Simulation summary

hexagonal Al₅C₃N in P6₃mc; PET-MAD-S 1.6 (machine-learned potential); average volume per atom 11.3 Å^3/atom; vs experiment: volume 11.22 Å³/atom (diffraction)
cubic indium disilicate (In₂Si₂O₇) in Fd3̄m, at 6 GPa; DFT-PBEsol; average volume per atom 9.4 Å^3/atom; vs experiment: In2Si2O7 (C2/m) at ambient pressure: volume 11.89 Å³/atom (300 K, diffraction)
beta-iron monoboride in Pnma, +1% biaxial strain in the (001) plane; DFT-PBE; average volume per atom 8.1 Å^3/atom; vs experiment: unstrained FeB (Pnma): volume 8.23 Å³/atom (300 K, diffraction)
tetragonal lead tin titanium oxide Pb₂SnTiO₆ in P4mm, -1.2% uniaxial strain along [110]; DFT-PBE; average volume per atom 13.9 Å^3/atom
tetragonal calcium strontium hafnium oxide CaSrHf₂O₆ in P4/mmm, at 3 GPa; PET-OMat-S (machine-learned potential); average volume per atom 13.7 Å^3/atom
monoclinic Au₇Cu intermetallic in C2/m, +2% biaxial strain in the (100) plane; DFT-PBEsol; average volume per atom 16.9 Å^3/atom
tetragonal TaNiAl₂ intermetallic in I4̄m2, -4.5% uniaxial strain along [001]; DFT-PBE; average volume per atom 14.6 Å^3/atom
monoclinic titanium niobium nitride TiNbN₂ in C2/m; DFT-PBEsol; average volume per atom 9.9 Å^3/atom
bcc tantalum metal; EAM (force field); average volume per atom 18.0 Å^3/atom; vs experiment: volume 18.01 Å³/atom (diffraction)
cubic perovskite cesium lead tribromide, -1% uniaxial strain along [110]; CHGNet 0.3.0 (machine-learned potential); average volume per atom 43.8 Å^3/atom; vs experiment: unstrained CsPbBr3 (Pm-3m): volume 40.45 Å³/atom (diffraction)
TaNbTe4 in P-6m2, -2% biaxial strain in the (0001) plane; rev-vdW-DF2; average volume per atom 26.1 Å^3/atom
CdZnSeTe in Pmm2, -1.6% biaxial strain in the (100) plane; SevenNet-l3i5+D3(BJ) (machine-learned potential); average volume per atom 27.9 Å^3/atom
monoclinic molybdenum arsenide Mo₂As₃ in C2/m; rSCAN; average volume per atom 17.4 Å^3/atom
L10 NiFe in P4/mmm; r2SCAN+rVV10; average volume per atom 11.1 Å^3/atom; vs experiment: volume 11.49 Å³/atom (diffraction)
Ru in Fm-3m; optB86b-vdW; average volume per atom 13.6 Å^3/atom; vs experiment: Ru (P63/mmc): volume 13.55 Å³/atom (diffraction)
rhombohedral aluminium oxide (Al₂O₃) in R3m; optB88-vdW; average volume per atom 9.2 Å^3/atom; vs experiment: Al2O3 (R-3c): volume 8.47 Å³/atom (300 K, diffraction)
Sc2O2Te in I4/mmm; DFT-PBE; average volume per atom 16.4 Å^3/atom
rhombohedral lead mercury magnesium telluride Pb₃HgMgTe₅ in R3m, +0.8% uniaxial strain along [0001]; PET-OMat-S (machine-learned potential); average volume per atom 32.5 Å^3/atom
tetragonal FePtNi₆ intermetallic in P4/mmm, -1.5% uniaxial strain along [001]; EAM (force field); average volume per atom 11.2 Å^3/atom
VRh2Sn in I4/mmm, +1% biaxial strain in the (001) plane; DFT (r2SCAN); average volume per atom 15.4 Å^3/atom; vs experiment: unstrained VRh2Sn (I4/mmm): volume 15.04 Å³/atom (diffraction)
HfZr2TiO8 in Pmm2, at 10 GPa; DFT (LDA); average volume per atom 9.9 Å^3/atom
orthorhombic tungsten molybdenum vanadium sulfide W₂MoVS₈ in Pmm2; GFN1-xTB (tight binding); average volume per atom 16.5 Å^3/atom
monoclinic hafnium niobium nitride Hf₅NbN₆ in C2/m, +2% uniaxial strain along [100]; DFT-PBEsol; average volume per atom 11.3 Å^3/atom
niningerite (magnesium sulphide); RPBE; average volume per atom 18.3 Å^3/atom; vs experiment: volume 17.61 Å³/atom (diffraction)
tetragonal AgAuSn intermetallic in I4mm; DFT-PBEsol; average volume per atom 19.3 Å^3/atom
monoclinic bismuth nickel selenide BiNiSe₃ in C2/m, at 4.5 GPa; rVV10; average volume per atom 22.6 Å^3/atom
monoclinic scandium gallium aluminum nitride ScGaAl₂N₄ in Pm, +3% biaxial strain in the (010) plane; DFT (r2SCAN); average volume per atom 12.1 Å^3/atom
cubic titanium monoantimonide (TiSb) in F4̄3m; DFT (r2SCAN); average volume per atom 30.4 Å^3/atom; vs experiment: TiSb (P63/mmc): volume 22.91 Å³/atom (diffraction)
hexagonal lead zinc telluride PbZnTe₂ in P6₃mc; DFT-PBE; average volume per atom 37.9 Å^3/atom
monoclinic GeSi₂ in C2/m, -1.5% uniaxial strain along [100]; GFN1-xTB (tight binding); average volume per atom 22.7 Å^3/atom
hexagonal ferrous selenide (FeSe) in P6₃/mmc, -0.75% uniaxial strain along [1-100]; CHGNet 0.3.0 (machine-learned potential); average volume per atom 16.0 Å^3/atom; vs experiment: unstrained FeSe (P63/mmc): volume 17.06 Å³/atom (diffraction)
L10 NiCu; MACE-MPA-0 (machine-learned potential); average volume per atom 11.5 Å^3/atom